In the lab, unstrained MoTe2 (P63/mmc) shows a smallest direct gap of 1.03 eV (room-temperature photoluminescence). With HSE06@PBE, we obtain for 2H-MoTe2 (P63/mmc) ((0001) biaxial strain, ε = -2%) a computed smallest direct gap of 1.527 eV.
With DFT (PBE), we obtain for RuNbO4 (Cmmm) (+2.4% biaxial strain in the (001) plane) a magnetic moment of 0.18 μB/atom.